DFT results

- TaZn2N3 (space group Cmc21, #36): r²SCAN+rVV10 crystal density 7.85 g/cm^3, energy relative to competing phases -100 meV/atom, cohesive energy 5.07 eV per atom
- alpha-Nb2C (space group Pnma, #62): r2SCAN meta-GGA crystal density 7.78 g/cm^3, energy relative to competing phases -65 meV/atom, cohesive energy 7.40 eV per atom, DOS(EF) 0.20 per eV per atom [observed: Nb2C (hexagonal): density = 7.8 g/cm³ (298 K); Nb2C (hexagonal, P63/mmc): cohesive energy = 8.1 eV per atom (atomization energy from thermochemical data at 298 K)]
- PdSO4 (space group C2/c): r²SCAN, harmonic lowest zone-center optical phonon frequency from r2SCAN (imaginary modes shown as negative) 103 cm^-1, highest Γ-point phonon frequency without LO-TO splitting (r2SCAN) 1140 cm^-1, lowest phonon frequency at cell-doubling wave vectors from r2SCAN (negative values denote imaginary modes) 16 cm^-1, max. imag. phonon freq. (r2SCAN, listed as negative, 0 if none) 0 cm^-1, upper limit of the r2SCAN phonon spectrum 1158 cm^-1, average phonon frequency (r2SCAN) 493 cm^-1
- Ga2LaH2 (space group P-3m1, #164): r2SCAN meta-GGA r2SCAN BTE mean free path Λ50 at 50% thermal conductivity accumulation at 300 K 37.6 nm, relative weight of four-phonon processes in the scattering of heat-conducting phonons at 300 K (r2SCAN Boltzmann transport) 10.1 %
- NbTa4C4 (space group I4/m, #87): r2SCAN meta-GGA magnetic moment 0.0 μB per atom
- MgRhBi (space group Cmcm): r²SCAN+rVV10 elastic shear modulus 39 GPa, elastic modulus (E) 104 GPa
- CdZn4Se5 (space group I-4m2): DD-RSH-CAM with spin-orbit coupling calculated band gap 2.6 eV [observed: Cd0.2Zn0.8Se (alloy, zincblende, F-43m): band gap = 2.37 eV (film, 300 K, spectroscopic ellipsometry)]
- DyPSe4 (space group P-1, #2), (0 1 0)-oriented surface: r2SCAN meta-GGA specific surface energy 0.1 J m-2
- ordered Mg0.25Zn0.75Se (space group I-42m, #121), temperature: 300: GGA-PBEsol κL in the highest-conductivity direction (BTE, PBEsol, 300 K) 11.52 W/(m K), orientation-averaged κph at 300 K with all elements monoisotopic, from PBEsol Boltzmann transport 11.89 W/(m K), proportion of heat-carrying phonon scattering caused by 4-phonon interactions at 300 K (Peierls-Boltzmann equation, DFT-PBEsol) 16.8 %, thermal-conductivity-weighted median phonon mean free path Λ50 at 300 K (Boltzmann transport, PBEsol) 192.1 nm, κL along a at 300 K (PBEsol, phonon BTE) 11.50 W/(m K), BTE-calculated LTC parallel to the b axis at 300 K using the PBEsol functional 11.50 W/(m K)
- Sn12Pd4La (space group Im-3, #204): derived from Eliashberg theory (on r²SCAN's linear response, with PBEsol's spin-orbit correction) defect-free depairing current density jdp 8.62 MA/cm²
- Pb3Mg (space group P-6m2, #187): r2SCAN meta-GGA average volume per atom 29 Å^3/atom
- Os5V4Mg (space group P4/mmm, #123): r2SCAN meta-GGA enthalpy of formation -0.3 eV per atom
- GaK3O3 (space group C2/m, #12): HSE06 hybrid DFT calculated lowest direct bandgap 4.26 eV, calculated band gap including spin-orbit coupling 4.26 eV, crystal density 3.09 g/cm^3, energy relative to competing phases -33 meV/atom
- YCrB4 (space group Pbam): GGA-PBEsol K0 222 GPa
- triple perovskite Nb2CoBa3O9, (01-12)-oriented surface: r2SCAN meta-GGA ionization potential 4.2 eV
- TiGeO4 (space group I41/amd, #141): r2SCAN meta-GGA enthalpy of formation -2.4 eV per atom
- NaB6 (space group Pm-3m, #221): GGA-PBEsol average volume per atom 10 Å^3/atom
- V2Sb24O41 (space group P222, #16): HSE06 hybrid DFT calculated band gap including spin-orbit coupling 2.92 eV
- Pt7Na3B2 (space group R-3m, #166), (10-11)-oriented surface: r2SCAN meta-GGA specific surface energy 1.3 J m-2
- Fe5Mn (space group Amm2, #38), (0 1 5)-oriented surface: r2SCAN meta-GGA specific surface energy 2.1 J m-2
- Al4C2SeS (space group I-4, #82): r²SCAN with independent particles and HSE06's gap, at 589 nm optical birefringence at λ = 589 nm (provided ħω is below the direct bandgap) 0.079, refractive index n at 589 nm (below the direct band gap) 2.59
- Ge3As2O9 (space group P63/m): HSE06+D3 calculated band gap 5.1 eV
- Ti2ScN3 (space group P-3m1, #164): r2SCAN meta-GGA r2SCAN resistivity of a square wire of width 8 nm at 300 K 34.9 μΩ-cm
- Ni4Sb3Te5 (space group R3, #146), compare: mixture: PBEsol against the same mixture relaxed again formation energy with respect to competing phases (PBEsol) 21 meV/atom
- AgInSe2O8 (space group C2/m, #12): r2SCAN meta-GGA average volume per atom 15 Å^3/atom
- B2 CoFe (space group Pm-3m, #221): r²SCAN+DMFT at 600 K with a fixed double counting, paramagnetic, from the conductivity under 0.5 eV DMFT plasma frequency from the optical conductivity below 0.5 eV 5.19 eV
- GePSe (space group Pnna, #52): HSE06, with r²SCAN's spin-orbit correction calculated photodiode band gap 1.90 eV
- In8Ba8O19 (space group Cm, #8): PBE0 calculated band gap including spin-orbit coupling 3.23 eV, crystal density 6.37 g/cm^3, energy relative to competing phases 16 meV/atom
- VGdO4 (space group I41/amd, #141): r²SCAN with the gap of HSE06, with independent particles optical constant k of the film at 193 nm 0.86, refractive index n of the film at 193 nm 2.33
- Ni2SrGe (space group P63/mmc, #194): r²SCAN+rVV10 K0 83 GPa
- Sn4Cu4Pr3 (space group Immm, #71): r2SCAN meta-GGA smallest principal value of the phonon-limited resistivity tensor at 300 K 16.73 μΩ-cm
- PdLuP (space group Pnma, #62): r²SCAN+rVV10 K0 139 GPa